Computed values

Task: estimate the DFT (PBEsol) result for V4AlInC2 (P-3m1) (2 + 2 superlattice).
Answer: volume 12.4 Å³ per atom

Task: estimate the PET-MAD-S 1.6 (machine-learned potential) result for GeSi₃ (No. 122).
Answer: volume 20.8 Å³ per atom

Task: estimate the r2SCAN meta-GGA result for Ag₂ScInS₄ (No. 82) (superlattice with a 1 + 1 repeat).
Answer: volume 24.4 Å³ per atom

Task: estimate the DFT (PBEsol) result for CoNiInBi (No. 31).
Answer: volume 17.5 Å³ per atom

Task: estimate the MACE-MPA-0+D3(BJ) (machine-learned potential) result for YLuH₂ClI₃ (No. 156) (superlattice with a 1 + 1 repeat).
Answer: volume 23.8 Å³ per atom

Q: What does MACE-MPA-0 (machine-learned potential) give for Ti₂CrCo (No. 123)?
A: The volume is 13.4 Å³ per atom.

Q: What does r2SCAN+rVV10 give for dinickel boride (Ni₂B) (No. 140)?
A: The volume is 8.5 Å³ per atom.
In experiments on Ni2B (I4/mcm), the volume is 8.82 Å³/atom (diffraction).

Task: estimate the r2SCAN meta-GGA result for Ba4Sb2Sn2AsP (P-1) (2 + 2 superlattice).
Answer: volume 38.8 Å³ per atom

Task: estimate the DFT-LDA result for CsLaCdS₃ (No. 63).
Answer: volume 28.6 Å³ per atom

Task: estimate the SevenNet-0 (machine-learned potential) result for LaPdGa₂Ge (No. 44).
Answer: volume 20.1 Å³ per atom

Q: What does DFT (PBEsol) give for Si₂SnGe (No. 115) (superlattice with a 1 + 1 repeat)?
A: The volume is 24.0 Å³ per atom.

Task: estimate the DFT-LDA result for Mn₂Co₂SiGe (No. 187) (superlattice with a 1 + 1 repeat).
Answer: volume 10.9 Å³ per atom

Task: estimate the DFT (PBEsol) result for TaPd (No. 129).
Answer: volume 16.1 Å³ per atom

Task: estimate the DFT (PBEsol) result for rock-salt strontium oxide.
Answer: volume 16.9 Å³ per atom
As measured, SrO (Fm-3m) has a volume of 17.18 Å³/atom (diffraction).

Q: What does r2SCAN meta-GGA give for Ag2SnAsP (P2/c) (2 + 2 superlattice)?
A: The volume is 20.6 Å³ per atom.

Q: What does MACE-MPA-0 (machine-learned potential) give for Hg₂SnGeAs₂P₂ (No. 81) (superlattice with a 2 + 2 repeat)?
A: The volume is 26.1 Å³ per atom.

Task: estimate the HISS result for Sc₄Au₂ZnAl (No. 166).
Answer: volume 19.3 Å³ per atom

Task: estimate the r2SCAN meta-GGA result for In2S (R-3m).
Answer: volume 25.2 Å³ per atom

Q: What does HSE06 hybrid DFT give for Ca2Ni3CuSiGe (P3m1) (2 + 2 superlattice)?
A: The volume is 17.4 Å³ per atom.

Task: estimate the N12 result for Lu₂MnNi₂ (No. 71).
Answer: volume 16.9 Å³ per atom

Task: estimate the MACE-MPA-0 (machine-learned potential) result for molybdenum monoarsenide (MoAs) (No. 187).
Answer: volume 16.0 Å³ per atom

Task: estimate the rMS-RPBEl result for Sr₂LiCuP₂ (No. 25) (superlattice with a 2 + 2 repeat).
Answer: volume 22.2 Å³ per atom

Q: What does PET-OMat-S (machine-learned potential) give for alpha-tungsten carbide?
A: The volume is 10.6 Å³ per atom.
When it is measured, the volume is 10.38 Å³/atom (diffraction).

Task: estimate the r2SCAN meta-GGA result for TiNbC (No. 164) (superlattice with a 4 + 4 repeat).
Answer: volume 13.7 Å³ per atom

Task: estimate the SevenNet-0 (machine-learned potential) result for YPt₂Ga₂ (No. 129).
Answer: volume 18.7 Å³ per atom

Q: What does PET-OMat-S (machine-learned potential) give for UCo₂Pt₂Sn (No. 44) (superlattice with a 1 + 1 repeat)?
A: The volume is 16.4 Å³ per atom.

Q: What does r2SCAN meta-GGA give for CdHgTe₂ (No. 123) (superlattice with a 3 + 3 repeat)?
A: The volume is 28.4 Å³ per atom.

Task: estimate the r2SCAN meta-GGA result for La2Pd2Ag (Cmmm).
Answer: volume 24.5 Å³ per atom

Task: estimate the AM05 result for HfRuSi (No. 187).
Answer: volume 15.6 Å³ per atom

Q: What does r2SCAN meta-GGA give for Ti3TlN (Pm-3m)?
A: The volume is 14.8 Å³ per atom.

Task: estimate the DFT (PBEsol) result for CsCl-type RhIn (Pm-3m).
Answer: volume 16.3 Å³ per atom
As measured, RhIn (Pm-3m) has a volume of 16.32 Å³/atom (diffraction).

Task: estimate the DFT-LDA result for SnPbTe₂ (No. 164) (superlattice with a 1 + 1 repeat).
Answer: volume 31.6 Å³ per atom